First-principles data

| formula | symmetry | system | theory | remark | result | experiment |
|---|---|---|---|---|---|---|
| C₄MoSi₂Ti | P3m1 | - | HSE | - | bulk modulus 214 GPa | - |
| Br₄Li₂Pb | C2/m | - | PET-MAD-S 1.6 (machine-learned potential) | - | shear modulus (Hill average) 6.96 GPa; Young's modulus (Hill average) 18.25 GPa; Poisson's ratio (Hill average) 0.311; longitudinal speed of sound in a polycrystal 2.455 km/s; transverse speed of sound in a polycrystal 1.287 km/s; elastic Debye temperature 137.2 K | - |
| Al₃Fe₅ | Im3̄m | - | r²SCAN | - | net moment 1.50 μB per atom | - |
| La2Al2Se | R-3m | - | HSE | - | calculated band gap 0.00 eV | - |
| CsKAuP | Ama2 | - | DD-r2SCANH+SOC | - | calculated band gap 1.99 eV | - |
| Z-phase TaCrN | P4/nmm | +0.5% biaxial strain in the (100) plane | GGA-PBEsol | - | volume 10.9 Å³ per atom | - |
| Fe4Al3Si | P4/mmm | - | RPA@PBEsol | doubtful: it includes the strain energy of another functional's geometry | energy of formation -0.28 eV per atom | - |
| ZnSiO₃ (zinc metasilicate) | Amm2 | - | rigid-ion Morse (force field) | - | volume 12.7 Å³ per atom | ZnSiO3 (C2/c): volume 11.05 Å³/atom (diffraction) |